First-principles data

With HSE03, we obtain for Na2CoGaO4 (space group C2/m) a calculated minimum direct band gap of 4.145 eV.
With rSCAN, we obtain for willemite-II Si3N4 (space group I-43d) a calculated minimum direct band gap of 4.850 eV. In experiments on Si3N4 (Fd-3m), the band gap is 5.05 eV.
Calculations on GeSi2 (space group P-3m1) with GFN1-xTB (tight binding) yield a calculated minimum direct band gap of 1.206 eV.
Calculations on Zn6SSe5 (space group P3m1) with PBEsol yield a calculated minimum direct band gap of 1.303 eV.
Calculations on SnGeSiO6 (space group P2) with mBJ yield a calculated minimum direct band gap of 5.571 eV.
Calculations on KYTi2O6 (space group P4/mmm) with PBE yield a calculated minimum direct band gap of 2.036 eV.
With HSE06@PBE, we obtain for SrO2 (space group I4/mmm) a calculated minimum direct band gap of 4.875 eV.
Calculations on AlTaO4 (space group Pc) with PBE yield a calculated minimum direct band gap of 3.344 eV.
With PBEsol, we obtain for CdSnO3 (space group R-3) (on the lattice of ZnSnO3) a calculated minimum direct band gap of 1.729 eV. In experiments on unstrained CdSnO3 (ilmenite, R-3), the band gap is 3.07 eV.
Calculations on TiSiC2 (space group P3m1) with HSE06 yield a calculated minimum direct band gap of 1.556 eV.
Calculations on ZnTe (space group F-43m) with r²SCANh yield a calculated minimum direct band gap of 2.459 eV. In the lab, ZnTe (F-43m) shows a band gap of 2.3 eV (zincblende).
Calculations on TlCl (space group Fm-3m) with HSE06 yield a calculated minimum direct band gap of 3.169 eV. In experiments on TlCl (Pm-3m), the smallest direct gap is 3.42 eV.
With r²SCAN, we obtain for MnTe (space group P6_3/mmc) ((0001) biaxial strain, ε = +2%) a calculated minimum direct band gap of 0.825 eV. When unstrained MnTe (NiAs type, P63/mmc) is measured, the smallest direct gap is 1.3 eV (approximate).
Calculations on LuOBiS2 (space group P4/nmm) (on the lattice of LaOBiS2) with HSE06 yield a calculated minimum direct band gap of 1.309 eV.
Calculations on ordered In0.5Ga0.5P (space group P3m1) with r²SCANh yield a calculated minimum direct band gap of 1.581 eV. In the lab, In0.5Ga0.5P (alloy, F-43m) shows a band gap of 1.9 eV (295 K).
With r²SCANh, we obtain for Cs2Cu2TiSe4 (space group P4_2/mcm) (P = 2 GPa) a calculated minimum direct band gap of 2.407 eV.
Calculations on Al3PAs2 (space group P3m1) (in the unit cell of Ga3PAs2) with PBE yield a calculated minimum direct band gap of 1.994 eV.
Calculations on ordered Hf0.75Zr0.25O2 (space group P-42m) ((001) biaxial strain, ε = -0.5%) with PBE0@PBE yield a calculated minimum direct band gap of 7.249 eV.
Calculations on AuAlSe2 (space group Pmn2_1) (ε_[100] = +1.2%, uniaxial) with PBE0@PBE yield a calculated minimum direct band gap of 1.741 eV.
With PBE, we obtain for CsAg3O2 (space group P-3m1) a calculated minimum direct band gap of 1.475 eV.
Calculations on SnMgS2 (space group P4mm) with r²SCAN+rVV10 yield a calculated minimum direct band gap of 1.544 eV.
Calculations on thortveitite-type Zn2V2O7 with PBEsol yield a calculated minimum direct band gap of 2.433 eV.
Calculations on cubic K2SnCl6 with HSE06 yield a calculated minimum direct band gap of 3.729 eV.
With PBE+D3(BJ), we obtain for ordered CdS0.6Se0.4 (space group R3m) a calculated minimum direct band gap of 0.611 eV.
With PBE, we obtain for Ga2Si2O7 (space group Fd-3m) (P = 6 GPa) a calculated minimum direct band gap of 2.372 eV.
Calculations on ordered LiTa0.5Nb0.5O3 (space group I4mm) with PBEsol yield a calculated minimum direct band gap of 1.984 eV.
With HSE06@PBE, we obtain for AgAlMo2O8 (space group P2/c) a calculated minimum direct band gap of 3.767 eV.
Calculations on Li3AgBr4 (space group R-3m) with PBEsol yield a calculated minimum direct band gap of 2.886 eV.
Calculations on Pb2LaTaO6 (space group C2/m) with HSE06@PBE yield a calculated minimum direct band gap of 3.095 eV.
Calculations on TaNbO5 (space group Pmm2) ([100], [010] shear strain component = +1.2%) with HSE06@PBE yield a calculated minimum direct band gap of 4.550 eV.
Calculations on ordered AgMg0.5Hg0.5AsS3 (space group P1) (ε_[100] = +1.5%, uniaxial) with HSE06+D3(BJ) yield a calculated minimum direct band gap of 2.531 eV.
Calculations on orthorhombic Ta3N5 with HSE06@PBE yield a calculated minimum direct band gap of 2.625 eV.